Ge4SiC3 (P-6m2); DFT-HSE06; calculated band gap: 0.67 eV
ordered Mg₀.₂₅Cd₀.₂₅Zn₀.₅S (R3m); DFT-r2SCAN; mean electron effective mass: 0.21 electron masses
ordered In₀.₅Al₀.₂₅Ga₀.₂₅Se (P1), (010) biaxial strain, ε = +0.8%; DFT-r2SCAN; calculated band gap: 0.49 eV
CoCu (P-3m1); DFT-HSE06; formation energy: 0.04 eV per atom
tetragonal copper nitroprusside (FeCuC₅N₆O), (110) biaxial strain, ε = -0.8%; DFT-r2SCAN; lattice constant a: 7.066 Å; lattice constant c: 10.80 Å; density: 1.721 g/cm³; mean distance to the nearest neighbour: 1.247 Å; shortest distance from Fe to its first shell of neighbours: 1.648 Å; longest distance from Fe to its first shell of neighbours: 1.648 Å
Mg₂Sc₃MnS₈ (R3̄m), at 2 gigapascals; PBEsol+DMFT; largest lasting moment of a d shell in the paramagnet: 3.801 μB; largest instantaneous moment of a d shell: 3.943 μB
BaHgZn₂ (R3m); DFT-HSE06; formation energy: -0.25 eV per atom
TlSe-type InGaTe2 (I4/mcm), +3% uniaxial strain along [100], other dimensions held; TM; energy relative to the unstrained cell: 2.473 meV/atom; uniaxial stress, positive in tension: 0.990 GPa
ZnGeSb₂ (R3m); DFT-r2SCAN (remark: doubtful); formation energy: 0.00 eV per atom
HfVAg (P4/nmm); DFT-r2SCAN; density of states within about 0.2 eV of the Fermi level: 0.954 states/eV per atom
Pd3Pt3Ge8 (Pm), Pm order with 75% unlike pairs; DFT-PBEsol; formation energy: -0.37 eV per atom
ZnNiO₂ (Pmmm); AM05; net magnetic moment: 0.00 μB per atom
Ag3GeS4 (Pmn21), +1% uniaxial strain along [001]; DFT-r2SCAN; volume: 22.3 Å³ per atom
VPt₂S₂Se₄ (P3m1), ferromagnetic order; r²SCAN-L; density of states within about 0.4 eV of the Fermi level: 0.350 states/eV per atom; spin polarisation near the Fermi level: 68.77 %; largest spin moment on one atom: 1.435 μB
YLuSi₂ (Amm2); DFT-HSE06; lowest optical phonon at the zone centre (negative if imaginary): 133.4 cm⁻¹
Pd₃Ni₃Ag₂AuIn₆ (R3); PET-OMat-S (machine-learned potential); volume: 18.7 Å³ per atom
InGaAlSb₃ (Cm), uniaxial strain ∥ [001]: -1.5%; DFT-HSE06; lowest optical phonon at the zone centre (negative if imaginary): 52.27 cm⁻¹
Sr₄ZnSi₃ (Pmm2); DFT-r2SCAN; volume: 28.8 Å³ per atom
Ca₂Co₂CuO₅ (Amm2), +2% biaxial (001) strain at constant perpendicular cell length; DFT-PBEsol; largest spin moment on one atom: 1.687 μB; energy relative to the unstrained cell: 5.865 meV/atom; mean in-plane stress, positive in tension: 4.136 GPa
Ca₃Ag₂Sn₂Sb₄ (P3̄m1); DFT-HSE06; density of states within about 0.4 eV of the Fermi level: 0.105 states/eV per atom
Cs₃SbO₄ (Imm2); HLE16; mean electron effective mass: 0.87 electron masses
Sc2In2BN5 (R3m); TASK; mean electron effective mass: 0.38 electron masses
CsScCdCl₆ (P312); DFT-HSE06; volume: 34.0 Å³ per atom
Ca₂NiAu₃Ga₄ (P4̄m2); rVV10 (remark: doubtful: it includes the strain energy of another functional's geometry); formation energy: -0.49 eV per atom
KBe₄As₃ (P4/mmm); BEEF-vdW; hole mass (harmonic mean over directions): 0.271 m_e; shear modulus (Hill average): 29.49 GPa; Young's modulus (Hill average): 73.17 GPa; elastic constant C11: 137.5 GPa; elastic constant C12: 4.85 GPa
ordered SrZr₀.₅Ti₀.₅O₃ (P2₁/c); DFT-HSE06; calculated band gap: 4.24 eV
Ti₄Mo₃ (C2/m), +3% biaxial (100) strain at constant perpendicular cell length; DFT-r2SCAN; mean distance to the nearest neighbour: 2.689 Å; shortest distance from Mo to its first shell of neighbours: 2.620 Å; longest distance from Mo to its first shell of neighbours: 2.837 Å
Ba₃NbFe₂S₉ (P3̄m1); DFT-PBEsol; net magnetic moment: 0.45 μB per atom
C10Br8N2 (P21/c), at 3 GPa; rVV10 (remark: without LO-TO splitting); highest zone-center phonon frequency: 2075 cm⁻¹
1T-PtS₂, (101̄0) biaxial strain, ε = +1%; HSE06+D3 (remark: doubtful); hole mass (harmonic mean over directions): 0.599 m_e
LaMnGe (Pmmn), 90° spiral spin structure; DFT-r2SCAN; density of states within about 0.4 eV of the Fermi level: 0.612 states/eV per atom; largest spin moment on one atom: 3.894 μB [experimental value: LaMnGe (P4/nmm): ordered moment 3.58 μB (for Mn, 2 K, neutron powder diffraction)]
Hf2PdNiSi4 (Pm); SCAN+rVV10; density of states within about 0.2 eV of the Fermi level: 0.479 states/eV per atom